- rhombohedral Li₂Pd₃Sn₂ in R3m: r2SCAN+rVV10 magnetic moment 0.00 μB/atom
- (110) orthorhombic Zr₃TaN₂ surface in Cmcm: r²SCAN work function 4.01 eV
- (100) tetragonal FeCo₅Ga₂ surface in I4/mmm: r²SCAN surface energy 1.88 J/m2
- kotulskite (palladium monotelluride) in P6₃/mmc, (10-10) surface: r²SCAN adsorption energy of O by r2SCAN 2.04 eV, adsorption energy of CO by r2SCAN -0.73 eV, adsorption energy of O less that of CO by r2SCAN 2.772 eV
- monoclinic GdInBr₆ in C2: r2SCAN+rVV10 volume 32.9 Å³/atom
- (012) orthorhombic Y₄PbS₂ surface in Cmcm: r²SCAN surface energy 0.99 J/m2
- orthorhombic SrCd₃O₄ in Cmmm: r2SCAN+rVV10 formation energy -1.73 eV/atom
- hexagonal Y₅Ir₃ in P6₃/mcm: r²SCAN volume 23.4 Å³/atom
- (10-1) monoclinic Li₃V₆O₁₆ surface in Pm: r²SCAN adsorption energy of whole CH4 in r2SCAN -0.21 eV
- AgAl7W12O48 in P1, no spin: r²SCAN volume 15.3 Å³/atom
- cubic ordered In₀.₂₅Al₀.₇₅P in P-43m, copper-on-aluminum substitution: r2SCAN, against HSE06's band edges defect's donor level, below the conduction-band bottom 2.31 eV, defect's deepest level, from the nearer band edge 0.94 eV
- monoclinic Ba₂₄Cr₇WO₄₈ in Cm: r²SCAN formation energy -2.66 eV/atom
- triclinic Ba₁₇GaCr₁₂S₃₆ in P1: HSE calculated band gap 1.25 eV
- (110) cubic La₃Ni₆Si₂ surface in Im-3m: r²SCAN adsorption energy of O by r2SCAN -3.23 eV, adsorption energy of C by r2SCAN 1.26 eV, adsorption energy of C less that of O by r2SCAN 4.49 eV
- orthorhombic SrSnN₂ in Pna2₁: derived from HSE06, and from the study of doping limits (r2SCAN, against HSE06's band edges) span between the two doping limits 2.09 eV
- ZnGeAsP in Cc: HSE volume 21.4 Å³/atom
- monoclinic Tl₂Zr₃S₆ in C2/m: r²SCAN magnetic moment 0.00 μB/atom
- (01-15) rhombohedral Er₃Ni₇Be₂ surface in R-3m, no spin: r²SCAN surface energy 1.92 J/m2
- Zn8Ga15WO32 in R-3m: GGA-PBEsol (remark: the magnetic order is undecided) largest atomic moment 1.19 μB, magnetisation 0.05 T, size of the spin polarisation at Fermi level 89 %, lead of parallel spins over the best other order 0.0 meV per magnetic atom
- PbSn4Te5 in I4/mmm: r2SCAN+rVV10 bulk modulus 46 GPa
- Ca7Sn3O2 in Cmmm: r²SCAN density 3.94 g/cm³, energy above competing phases 90 meV/atom, cohesive energy 4.04 eV/atom, states at Fermi level 0.34 per eV per atom
- GeAsSe in Pnna: r2SCAN+rVV10 volume 25.7 Å³/atom [experimental value: volume 24.94 Å³/atom (diffraction)]
- chalcopyrite cadmium germanium phosphide in I-42d: HSE06+D3 volume 21.6 Å³/atom [experimental value: volume 22.15 Å³/atom (diffraction)]
- (012) orthorhombic TiSBr surface in Pmmn: r2SCAN+rVV10 work function 4.93 eV
- tetragonal LaNb₂Ge₂ in I4/mmm: r²SCAN magnetic moment 0.00 μB/atom
- trigonal Nb₁₀Ge₇ in P-31m, sulfur interstitial: r²SCAN (remark: with the framework broken) binding energy of one added S atom 1.09 eV
- ScInTe2 in R-3m: r2SCAN+rVV10 formation energy -0.99 eV/atom
- Sr2PtZn in R3m: r2SCAN+rVV10 exfoliation energy 41.6 meV/Å², exfoliation energy without the dispersion term 33.77 meV/Å²
- ZnInAsSe in R3m: a search for surface states (r2SCAN) (remark: may differ on a face or cut of like energy) calculated reach of empty surface states into the gap 0.00 eV, calculated reach of filled surface states into the gap 0.00 eV, calculated part of the gap that surface states fill 0.00 eV
- Ga2Te3 in Cc: r²SCAN density 5.41 g/cm³, energy above competing phases -3 meV/atom, cohesive energy 2.90 eV/atom [experimental value: Ga2Te3 (F-43m): cohesive energy 3.04 eV per atom (heats of formation); Ga2Te3 (cubic, F-43m): density 5.57 g/cm³ (298 K)]
- monoclinic Hf₄InN in P2/m: r²SCAN density 12.45 g/cm³, energy above competing phases 70 meV/atom, cohesive energy 6.18 eV/atom, states at Fermi level 0.42 per eV per atom
- monoclinic Sr₄V₄O₁₁ in Pm: HSE calculated band gap 1.28 eV